Measurements on Si0.5Ge0.5 (alloy, amorphous) find an optical gap of 1.45 eV (film, hydrogenated a-Si,Ge:H, about 50 at.% Ge, glow discharge, Tauc plot). According to HSE06@PBE, wurtzite Si0.5Ge0.5 [P6_3mc] (-2.4% equibiaxial strain in (0001), other strain components zero) has a calculated VBM–CBM gap of 0.89 eV. At the GW (G₀W₀@LDA) level, Ga2CS [P3m1] (+3% biaxial strain parallel to (0001)) shows a calculated VBM–CBM gap of 1.44 eV. According to LDA, Rb2NaScF6 [Fm-3m] has a calculated VBM–CBM gap of 7.24 eV. At the r2SCAN level, ordered W0.5Mo0.5O2 [Cmmm] (-1.5% [010] uniaxial strain) shows a calculated VBM–CBM gap of 0.00 eV. At the PBE+D3 level, SrAl3Ga [F222] shows a calculated VBM–CBM gap of 0.00 eV. At the HSE06 level, La4Y2O9 [R3] shows a calculated VBM–CBM gap of 5.50 eV. According to PBE0, WMoSe3Te [P3m1] (-0.75% [11-20] uniaxial strain) has a calculated VBM–CBM gap of 1.81 eV. Experimentally, YTaO4 (phase not stated) has an optical gap of 5.1 eV (undoped, absorption and luminescence spectra). At the PBEsol level, YTaO4 [P-4m2] shows a calculated VBM–CBM gap of 2.33 eV. When Mg0.5Zn0.5O (alloy, P63mc) is measured, the band gap is 4.5 eV (film). At the GW (G₀W₀@PBE) level, ordered Mg0.5Zn0.5O [P3m1] (+2.4% biaxial strain parallel to (0001)) shows a calculated VBM–CBM gap of 3.33 eV. According to PBE, a two-dimensional structure of ordered Sn0.5Ge0.5Se (+4.8% equibiaxial in-plane strain) has a calculated VBM–CBM gap of 1.46 eV. In the lab, unstrained CdTe (zinc blende, F-43m) shows a band gap of 1.5 eV. At the PBE level, cadmium(II) telluride (CdTe) (+2.4% [111] uniaxial strain) shows a calculated VBM–CBM gap of 0.52 eV. According to r2SCAN, HgFeAl4Se8 [F-43m] (+2.25% biaxial strain parallel to (001)) has a calculated VBM–CBM gap of 0.31 eV.